monoclinic AgMn3O2F6 (P21/c); DFT (r2SCAN); largest single-site spin moment (m_max) 3.990 μ_B
PtZrTiS6, ultrathin sheet, keeping the HfZrTiS6 lattice; DFT (PBEsol); electron affinity 5.4 eV
monoclinic ordered InTe0.25Se0.25S0.5 (Pm), -0.75% biaxial strain parallel to (001); DFT (PBEsol); strain-induced change in total energy 0.540 meV atom⁻¹; mean in-plane normal stress in the tension-positive convention -0.416 GPa
monoclinic Co2Pt2PdNi (C2/m); DFT (LDA); net magnetization 0.9 μB per atom
trigonal Ga2AlPAs2 (P3m1); GFN1-xTB (tight binding); volume 23 Å³/atom
rhombohedral Zr4C3N (R-3m); DFT (PBE); mean density of states in a window of roughly ±0.2 eV centred on E_F 0.166 states/eV per atom
orthorhombic PdNi4Si10 (Immm); PET-OMat-S (machine-learned potential); bulk modulus B 144 GPa
rhombohedral MnSbS3 (R-3), -2.4% biaxial strain parallel to (0001); rVV10; CBM effective mass 0.82 m0
NiAs-type MoN (P63/mmc), +2% uniaxial strain along [11-20]; DFT (PBEsol); computed energy band gap 0.0 eV; vs expt.: unstrained MoN (P63mc): band gap 0 eV (a metal, no gap)
AlVGe2 (R3m); DFT (PBEsol); volume 18 Å³/atom
tetragonal TiInP2 (P4/mmm); DFT (PBEsol); E_form -0.4 eV atom⁻¹
LiAgS2 (Pnnm); MACE-MPA-0 (machine-learned potential); volume 19 Å³/atom